DFT results

Compound  Space group  System  Method  Remark  Result  lab value
W4IrPt3  Fmm2  -  r²SCAN  -  DOS within ~0.2 eV of E$_{F}$ 0.498 states/eV per atom  -
Pb$_{3}$GeSi$_{10}$  R3m, No. 160  on the lattice of Sn3GeSi10  r²SCAN  -  DOS within ~0.4 eV of E$_{F}$ 0.113 states/eV per atom  -
NiRh$_{5}$  P4/mmm, No. 123  -  r2SCAN-L  doubtful: it includes the strain energy of another functional's geometry  formation energy 0.0 eV atom⁻¹  -
C$_{10}$H$_{4}$N$_{4}$S$_{4}$  P2$_{1}$/c, No. 14  -  LDA  doubtful  directional harmonic mean hole mass ⟨1/m$_{h}$*⟩⁻¹ 0.978 m0  -
Ti$_{2}$PBi  P6$_{3}$/mmc, No. 194  -  PET-MAD-S 1.6 (machine-learned potential)  -  V/N 19 Å^3/atom  -
AgRu$_{5}$Ta$_{4}$  C2/m, No. 12  -  PBEsol  -  B$_{0}$ 252 GPa  -
AlAuSc  P$\bar{6}$2m, No. 189  on the lattice of ScAuIn  r²SCAN  -  mean NN distance 2.828 angstrom; mean bond length between the Al site and its 10 nearest neighbours 3.038 angstrom  -
RbIBr2  R-3m  on the lattice of KIBr2  HSE06  -  CBM effective mass 0.65 m0  -
tantalum(IV) selenide  R$\bar{3}$m, No. 166  +0.8% biaxial strain in the (0001) plane  LDA  -  calculated E$_{g}$ 0.0 eV  unstrained TaSe2 (P63/mmc): band gap 0 eV (a metal, no gap)
Mn7Ni  Pmmm  +4.5% biaxial strain in the (001) plane, other dimensions held  PBEsol  doubtful  mean NN distance 2.504 angstrom; minimum distance from Ni to its nearest neighbors 2.518 angstrom; longest Ni–neighbour distance in the first coordination sphere 2.583 angstrom  -
CHBr$_{3}$  P6$_{3}$, No. 173  at 3 GPa  rVV10  doubtful  directional harmonic mean hole mass ⟨1/m$_{h}$*⟩⁻¹ 0.916 m0  -
Mo3Co3Ag2  Pmm2  -  SevenNet-l3i5 (machine-learned potential)  -  lowest q = 0 optical phonon frequency ν$_{opt}$ (minus sign if imaginary) 52.53 cm⁻¹  -
ordered Zr$_{0.5}$Ti$_{0.5}$Co  Fm$\bar{3}$m, No. 225  -2.4% biaxial strain in the (111) plane  WC  -  net magnetic moment μ 0.4 μB per atom  -
PdZn$_{6}$Co  P4/mmm, No. 123  at 15 GPa  PET-MAD-S 1.6 (machine-learned potential)  -  V/N 12 Å^3/atom  -
Ca2Ag  I4/mcm  -  PBEsol  -  formation energy -0.2 eV atom⁻¹  -
ordered Cs$_{0.75}$Rb$_{0.25}$I  Im$\bar{3}$m, No. 229  -  PET-MAD-S 1.6 (machine-learned potential)  -  V/N 47 Å^3/atom  -
W$_{4}$Nb$_{5}$  I4/mmm, No. 139  -1.5% biaxial strain in the (001) plane  OFR2  -  V/N 16 Å^3/atom  -
HfMnSb$_{2}$  P$\bar{3}$m1, No. 164  -  HSE06  -  V/N 24 Å^3/atom  -
Ru$_{8}$W  I4/mmm, No. 139  +4.5% shear strain between [001] and [110]  HSE06  -  DOS within ~0.2 eV of E$_{F}$ 0.835 states/eV per atom; elastic strain energy 20.98 meV atom⁻¹; shear stress component 11.04 GPa  -
Si6H16O4P2  P-1  -  rVV10  -  calculated density 1.414 g/cc; mean NN distance 1.406 angstrom; lattice parameter a 5.486 angstrom; lattice parameter b 6.756 angstrom; lattice parameter c 10.50 angstrom; mean bond length between the Si site and its 2 nearest neighbours 1.492 angstrom  -
Ag$_{3}$Ti$_{4}$  I4/mmm, No. 139  -  EAM (force field)  -  C$_{44}$ 47.94 GPa; Poisson's ratio (Hill) 0.357; speed of sound (longitudinal, polycrystalline) 4.453 km/s; aggregate shear-wave velocity V$_{S}$ 2.097 km/s; θ$_{D}$ from the mean sound velocity 269.2 K  -
GaB$_{4}$Sb$_{3}$P$_{2}$  R3m, No. 160  -  r²SCAN  -  calculated density 5.004 g/cc; mean NN distance 2.172 angstrom; lattice parameter a 3.384 angstrom; lattice parameter c 54.23 angstrom  -
Pd$_{2}$ScSb  Immm, No. 71  -  MN15-L  -  DOS within ~0.4 eV of E$_{F}$ 0.212 states/eV per atom  -
Co$_{6}$NiTi  I4/mmm, No. 139  -  EAM (force field)  -  V/N 12 Å^3/atom  -
TaSn$_{2}$MnO$_{8}$  Immm, No. 71  -  HSE06  -  calculated E$_{g}$ 2.3 eV  -
AuHf$_{4}$GeC$_{2}$  P$\bar{6}$m2, No. 187  -3% biaxial strain in the (0001) plane  LDA  -  DOS within ~0.2 eV of E$_{F}$ 0.483 states/eV per atom  -
LiCa2AgP2  P-6m2  -  AM05  -  lowest q = 0 optical phonon frequency ν$_{opt}$ (minus sign if imaginary) 43.75 cm⁻¹  -
InSe  I4/mmm  -3% biaxial strain in the (110) plane  PET-MAD-S 1.6 (machine-learned potential)  -  elastic strain energy 19.87 meV atom⁻¹; average in-plane normal stress (+ tensile, − compressive) -4.651 GPa  -
Sn$_{2}$Ag$_{7}$  P$\bar{3}$m1, No. 164  -  r²SCAN  -  V/N 19 Å^3/atom  -
Yb$_{3}$LiK$_{2}$S$_{6}$  C2/m, No. 12  -  HSE06  doubtful: a missing or small moment may come from starting with too little spin, or none  calculated E$_{g}$ 0.0 eV  -
Pt$_{4}$TiZr$_{2}$Si$_{4}$  Immm, No. 71  -  PBEsol  -  V/N 16 Å^3/atom  -
BaSc2S4O12  P-1  -  PBEsol  -  formation energy -2.2 eV atom⁻¹  -